Calculated properties

According to HISS, the (100) surface of Rb2CdF2Cl2 [I4/mmm] (11.4 Å film) has a calculated band gap of 5.76 eV.
According to HSE06 hybrid DFT, YCuPb (10-10) [P6₃mc] (slab thickness = 3.9 Å) has a calculated band gap of 0.00 eV.
At the HSE06 hybrid DFT level, the (100) surface of HfNiSi3 [Cmmm] (5.8 Å film) shows a calculated band gap of 0.00 eV.
At the DFT (PBEsol) level, In₃Ga₂As₄Sb (11-20) [R3m] (slab thickness = 6.4 Å) shows a calculated band gap of 0.32 eV.
At the HSE06 hybrid DFT level, the (100) surface of LaCuZnGa2 [I-4m2] (8.5 Å film) shows a calculated band gap of 0.00 eV.
At the HISS level, Hg₃Zn₂Te₅ (11-20) [R3m] (slab thickness = 4.5 Å) shows a calculated band gap of 2.61 eV.
At the r2SCAN meta-GGA level, WNbVCrC3 [Pm] shows a calculated band gap of 0.00 eV.
At the r2SCAN+rVV10 level, HfMnIr₂ (110) [Fm-3m] (slab thickness = 8.9 Å) shows a calculated band gap of 0.00 eV.
At the HISS level, AgCl (110) [P4₂/mnm] (slab thickness = 12.5 Å) (remark: doubtful: the cells may differ in a second way, such as a distortion that only some of them made, so their differences needn't come from the stated change) shows a calculated band gap of 3.45 eV. When bulk AgCl (Fm-3m) is measured, the band gap is 3.2 eV (298 K).
At the r2SCAN meta-GGA level, Zn₂CdHgSe₄ [I-42m] shows a calculated band gap of 0.82 eV.
According to HSE06 hybrid DFT, TaNb₂CrN₂ (100) [P4/nmm] (slab thickness = 7.6 Å) (remark: doubtful) has a calculated band gap of 0.00 eV.
According to r2SCAN meta-GGA, SrTl (110) [Pm-3m] (slab thickness = 8.5 Å) has a calculated band gap of 0.00 eV.
According to SG4, CsKC₂ [Pnma] has a calculated band gap of 3.48 eV.
According to HSE06 hybrid DFT, La5In3 [I4/mcm] has a calculated band gap of 0.00 eV.
According to DFT (PBEsol), scheelite-type YVO₄ [I4₁/a] has a calculated band gap of 2.72 eV. Experiment gives YVO4 (I41/amd) a band gap of 3.7 eV (phosphor host, Eu activated).
At the DFT-LDA level, MnFe₂CoNi₂ (110) [P4/mmm] (slab thickness = 6.9 Å) shows a calculated band gap of 0.00 eV.
According to HSEsol, TiNb₂ (001) [I4/mmm] (slab thickness = 9.6 Å) has a calculated band gap of 0.00 eV.
According to HSE06 hybrid DFT, Y₂AuZn [Fm-3m] has a calculated band gap of 0.00 eV.
At the optB86b-vdW level, Zn₂CdTe₃ (100) [Cmc2₁] (slab thickness = 19.7 Å) shows a calculated band gap of 1.30 eV.
According to r2SCAN+rVV10, a nanosheet of SrGe₂I₆ [C2/m] (thickness of 2 layers) has a calculated band gap of 2.58 eV.
According to HSE12s, a (101) film of Zr6C2N (about 10 Å thick ({301} on the underlying tetragonal axes), with Si for the outermost C) has a calculated band gap of 0.00 eV.
According to DFT (PBEsol), the (100) surface of BaPd4Ge4 [I4/m] (8.6 Å film) has a calculated band gap of 0.00 eV.
According to HSE06 hybrid DFT, ZnMg₃S₄ [Fmm2] has a calculated band gap of 4.19 eV.
At the HSE06 hybrid DFT level, the (11-20) surface of La3Bi2Te [P-3m1] (6.9 Å film) shows a calculated band gap of 0.00 eV.
At the DFT (PBEsol) level, CoPt₃ [P4/mmm] shows a calculated band gap of 0.00 eV.
At the DFT (PBEsol) level, CrRh₂Co [I4/mmm] (remark: doubtful) shows a calculated band gap of 0.00 eV.
At the HSE06 hybrid DFT level, Ca₈Bi₃AsO₂ [Amm2] shows a calculated band gap of 1.64 eV.
According to HSE06 hybrid DFT, Au₆Cu [I4/mmm] has a calculated band gap of 0.00 eV.
At the SG4 level, Zr₃Fe [Cmcm] shows a calculated band gap of 0.00 eV.
According to HSE12, Hg₄ZnS₅ (100) [I-4m2] (slab thickness = 6.1 Å) has a calculated band gap of 2.18 eV.
At the DFT (PBEsol) level, InAl₄N₅ [I4/m] shows a calculated band gap of 3.37 eV. In experiments on Al0.8In0.2N (alloy, P63mc), the band gap is 4.44 eV (film, in the basal plane, 300 K, spectroscopic ellipsometry).
At the rev-vdW-DF2 level, the (11-20) surface of BaMgAuZn [R3m] (9.4 Å film) shows a calculated band gap of 0.00 eV.